Formula, Symmetry, experiment, Method, Remark, Result
monoclinic Bi2 F4 O1, "C2/c, No. 15", -, DFT (r2SCAN), -, density 8.61 g/cm³; energy above competing phases -1 meV/atom; cohesive energy 3.87 eV/atom
zinc blende ZnS, "F4̄3m, No. 216", "thermal conductivity = 27 W/(m K) (m-ZnS grade), thermal conductivity = 27 W/(m K) (cubic, single crystal, undoped)", DFT (r2SCAN), -, lattice thermal conductivity along a at 300 K by the Boltzmann equation in r2SCAN 36.18 W/(m K); lattice thermal conductivity along b at 300 K by the Boltzmann equation in r2SCAN 36.18 W/(m K); lattice thermal conductivity along c at 300 K by the Boltzmann equation in r2SCAN 36.18 W/(m K); free path beyond which half of the heat is carried at 300 K by the Boltzmann equation in r2SCAN 291.9 nm; mean lattice thermal conductivity with one isotope of each element at 300 K by the Boltzmann equation in r2SCAN 40.80 W/(m K); share of the heat-carrying phonons' scattering that is by four-phonon collisions at 300 K by the Boltzmann equation in r2SCAN 18.0 %
Ca3Ti2O7, Cmc21, "band gap = 3.94 eV (single crystal, 300 K, optical absorption)", HSE06+D3, -, computed band gap 4.13 eV
Zr2MoO6, P-1, -, r²SCAN+U, the magnetic order is undecided, net magnetic moment 0.22 μB/atom